Compound; Space group; Case; lab value; Method; Volume [Å³ per atom]
orthorhombic Ta2WB4; Immm; -; -; r2SCAN; 10.1
hexagonal ordered Ge0.5Si0.5C; P-6m2; pressurized to 1.5 GPa; -; r2SCAN+D3(BJ); 14.3
tetragonal VNbWC3; I4mm; -; -; PBEsol; 10.1
tetragonal ZrTiPd; P4/nmm; (001)-plane biaxial strain: -1.6%; -; optPBE-vdW; 18.2
tetragonal NaMgSb; P4/nmm; -; volume = 27.57 Å³/atom (diffraction); PET-OMat-S+D3(BJ) (machine-learned potential); 26.2
rhombohedral Al5P2As2Bi; R3m; (0001)-plane biaxial strain: -1.5%; -; PET-OMAD-S (machine-learned potential); 22.8
tetragonal La3YO4Br2I2; I4mm; -; -; r2SCAN+D3(BJ); 23.5
orthorhombic Ga2BSb3; Imm2; -; -; PBEsol; 24.5
zircon-type HfSiO4; -; -; volume = 10.73 Å³/atom (diffraction); LDA; 10.3
orthorhombic MgGa2SiN4; Pmm2; -; -; PBEsol; 11.1
rhombohedral Zr2CO; R-3m; pressurized to 2 GPa; -; MACE-MPA-0 (machine-learned potential); 12.6
monoclinic MgPb4Se5; C2/m; -; -; PBEsol; 26.8